Calculated properties

Calculations on Te4O9 (space group R-3, No. 148) with r2SCAN+rVV10 yield a mass density of 5.99 g/cm³, a decomposition energy (negative if stable) of -5 meV/atom and a cohesion energy of 3.83 eV/atom. Experimentally, it has a density of 5.9 g/cm³ (single crystal).
Calculations on Sr2Pd2In (space group C2/c, No. 15) with r2SCAN+rVV10 yield a magnetic moment of 0.00 μB per atom.
With r2SCAN meta-GGA, we obtain for the (331) facet of half-Heusler HfCoAs (NSP calculation) (remark: may be polar) a surface energy per unit area of 2.17 J m-2.
Calculations on a neutral vacant sulfur site in RuIrSbTeS2 (space group P2_1, No. 4) with r2SCAN+rVV10 yield a vacancy-induced change in total magnetic moment of 0.00 μB.
Calculations on MgSn(BO3)2 (space group R-3) with r2SCAN meta-GGA yield a mass density of 4.52 g/cm³, a decomposition energy (negative if stable) of -22 meV/atom and a cohesion energy of 5.96 eV/atom.
Calculations on the (101) facet of L10 TaIr with r2SCAN meta-GGA yield an electron work function of 4.40 eV.
Calculations on DyAl3C3 (space group P6_3/mmc, No. 194) with r2SCAN meta-GGA (remark: 4f levels left out) yield a computed energy band gap of 0.13 eV.
Calculations on Mg12TeS11 (space group P2/m) with r2SCAN meta-GGA yield a heat of formation of -1.59 eV/atom.
With HSE06 hybrid DFT, we obtain for ordered GeSe0.875S0.125 (space group Cc, No. 9) a computed direct band gap of 1.22 eV.
With r2SCAN meta-GGA, we obtain for Tl4Al2SiTe2S5 (space group P-1) a shear modulus of elasticity of 5 GPa and a Young's modulus (Y) of 14 GPa.
With r2SCAN meta-GGA, we obtain for Sr2ZrGeO6 (space group I4/m, No. 87) a cell volume per atom of 12.4 Å3/atom.
Calculations on the (110) facet of roquesite (CuInS2) (slab: large) with the study of adsorption in HSE06 (starting from r2SCAN+rVV10's structures) yield a ΔE_ads(CO) at the HSE06 level of -0.44 eV.
With r2SCAN meta-GGA, we obtain for a neutral vacant gallium site in ordered In0.75Ga1.25O3 (space group Ia-3d, No. 230) (under gallium-rich conditions) a formation enthalpy of 8.10 eV.
With a learned potential, we obtain for MgIn4Te4 (space group R-3m, No. 166) (pair: In Mg) an energy cost of the most favorable two-atom site exchange from a machine learning interatomic potential, in cells relaxed by that potential and not by DFT of -0.05 eV and a machine-learned potential energy difference, lowest competing ordering minus the given structure, in cells relaxed by that potential and not by DFT (smallest cells, or any size if clearly below that structure) of -4 meV/atom.
Calculations on PdP2 (space group C2/c, No. 15) with HSE06 hybrid DFT yield a magnetic moment of 0.00 μB per atom.
With the RPA on formation and cohesion (on r2SCAN's orbitals), we obtain for Pt3In5 (space group C2/m, No. 12) (remark: from fcc In) a RPA formation energy of -0.54 eV/atom.
With r2SCAN+rVV10, we obtain for Li2CdAs4O12 (space group R-3) a heat of formation of -1.63 eV/atom.
Calculations on SiC (space group Cmc2_1, No. 36) with r2SCAN meta-GGA yield a cell volume per atom of 10.6 Å3/atom. In the lab, it shows a volume of 10.35 Å³/atom (292 K, diffraction).
Calculations on LiAu14Zn10In3 (space group P1, No. 1) with r2SCAN meta-GGA yield a mass density of 13.32 g/cm³, a decomposition energy (negative if stable) of 37 meV/atom, a cohesion energy of 2.78 eV/atom and a density of states at the Fermi energy of 0.19 per eV per atom.
Calculations on the (105) facet of ZrGeSi (space group I4_1/amd, No. 141) with r2SCAN meta-GGA yield an electron work function of 4.41 eV.
Calculations on the (001) facet of Rb3GdSc2O6 (space group C2/m, No. 12) with r2SCAN meta-GGA yield a surface energy per unit area of 0.54 J m-2.
Calculations on Mg3MnO4 (space group Pm-3m, No. 221) with r2SCAN+U yield a cell volume per atom of 9.8 Å3/atom.
With r2SCAN+rVV10, we obtain for AgCu9Be5Si5Te20 (space group I-4, No. 82) a cell volume per atom of 25.0 Å3/atom.
With r2SCAN+U, we obtain for CuCo7As16O48 (space group C2/m, No. 12) a computed energy band gap of 0.73 eV.
With r2SCAN+rVV10, we obtain for LiAgF6 (space group P-31c, No. 163) a bulk modulus K of 19 GPa.
With r2SCAN, against HSE06's band edges, we obtain for Si on P's site in ZnAlPSe (space group R3m) an ionisation energy of the Si acceptor (EA − E_VBM) of 0.94 eV and a deepest defect transition level, from the nearer of the VBM and CBM of 0.94 eV.
Calculations on HgAl2SiSe4S2 (space group P-4) with r2SCAN+rVV10 yield a bulk modulus K of 37 GPa.
Calculations on CaTi8O6 (space group P2/m, No. 10) with r2SCAN meta-GGA yield a bulk modulus K of 158 GPa.
With r2SCAN meta-GGA, we obtain for cubic AlF3 a heat of formation of -3.88 eV/atom. In the lab, AlF3 (α, R-3c) shows a formation enthalpy of -361 kcal/mol (298 K).
With r2SCAN meta-GGA, we obtain for Ba4Zn2O (space group P4/mmm, No. 123) a mass density of 4.96 g/cm³, a decomposition energy (negative if stable) of 39 meV/atom, a cohesion energy of 2.86 eV/atom and a density of states at the Fermi energy of 0.60 per eV per atom.
With r2SCAN+rVV10, we obtain for Hg11Te12 (space group Pmm2) a cell volume per atom of 34.5 Å3/atom.
Calculations on the (221) surface of Ta2TcB2 (space group Pnnm) with RPBE (remark: on (221)) yield a dissociative adsorption barrier of gas-phase N2 (RPBE) of 0.00 eV.